{"formula": "AlGaHf", "sg": "Imma, orthorhombic", "xc": "optB86b-vdW", "atomic volume [Å³/atom]": 17}
{"formula": "NaO3", "sg": "P21, monoclinic", "case": "at 20 GPa", "observed": "NaO3 (Imm2) at ambient pressure: volume 13.33 Å³/atom (diffraction)", "xc": "DFT-HSE06", "remark": "doubtful: the cell's symmetry or starting geometry may have kept it from a lower structure", "atomic volume [Å³/atom]": 9}
{"formula": "HfTiVSi6", "sg": "Cm", "xc": "DFT-PBEsol", "E_form [eV/atom]": -0.4}
{"formula": "Al4InP2Sb3", "sg": "Cm, monoclinic", "xc": "DFT-HSE06", "D_calc [g cm⁻³]": 4.108, "mean NN distance [Å]": 2.512, "a-axis lattice constant [Å]": 13.87, "unit cell dimension b [Å]": 4.208, "c-axis length [Å]": 10.33, "angle β between the conventional lattice vectors a and c [degrees]": 119.4}
{"formula": "IrRh", "sg": "R-3m, rhombohedral", "xc": "DFT (LDA)", "density of states within about 0.2 eV of the Fermi energy [states/eV per atom]": 1.103, "average Fermi velocity [10⁵ m/s]": 6.271, "free-carrier plasma energy averaged over all directions [eV]": 9.986, "basal-plane Drude plasma energy ħω_p [eV]": 10.12, "c-axis Drude plasma frequency [eV]": 9.711, "product of resistivity and electron mean free path, averaged over directions [10⁻¹⁶ Ω m²]": 3.554}
{"formula": "LaMgRhSi2", "sg": "I-4m2, tetragonal", "xc": "r²SCAN+rVV10", "calculated bandgap [eV]": 0.0}
{"formula": "NbTe2Br2", "sg": "P-1", "case": "+4.5% biaxial strain in the (001) plane", "xc": "r²SCAN+D3(BJ)", "lowest ω_opt(Γ) (< 0 if imaginary) [cm-1]": 48.13}
{"formula": "epsilon-InSe", "case": "+2.4% (0001) biaxial strain", "xc": "r²SCAN+D3(BJ)", "atomic volume [Å³/atom]": 30}
{"formula": "Ba2F5", "sg": "Ibam", "xc": "DFT-HSE06", "atomic volume [Å³/atom]": 17}
{"formula": "Ga4PSb3", "sg": "Cm, monoclinic", "case": "-2.4% (001) biaxial strain", "xc": "MGGAC", "calculated bandgap [eV]": 0.4}
{"formula": "chalcopyrite AlAs2Ga", "sg": "I-42d, tetragonal", "xc": "DFT-HSE06", "calculated bandgap [eV]": 2.1}
{"formula": "Ge2Si3Sn5", "sg": "Imm2, orthorhombic", "case": "-2.4% (100) biaxial strain", "xc": "DFT-r2SCAN", "atomic volume [Å³/atom]": 27}
{"formula": "FeCo3Ni2Zn2N2", "sg": "Fmmm", "xc": "DFT-r2SCAN", "average distance from Co to its 2 nearest neighbors [Å]": 1.864}
{"formula": "KRbSnZn", "sg": "P21/m, monoclinic", "case": "+3.6% biaxial (001) strain at constant perpendicular cell length", "xc": "r²SCAN+D3(BJ)-ATM", "E_strained − E_unstrained [meV atom⁻¹]": 8.815, "average in-plane stress (tensile positive) [GPa]": 0.982}
{"formula": "Si2Ge3C", "sg": "Imm2", "case": "+0.5% biaxial strain in the (001) plane", "xc": "DFT-r2SCAN", "atomic volume [Å³/atom]": 18}
{"formula": "Cu2In2SSe2Te", "sg": "C2, monoclinic", "xc": "SCAN", "remark": "doubtful: it includes the strain energy of another functional's geometry", "mixing energy relative to Cu2In2SSe3 and Cu2In2STe3 in the C2 structure [meV atom⁻¹]": 5.228}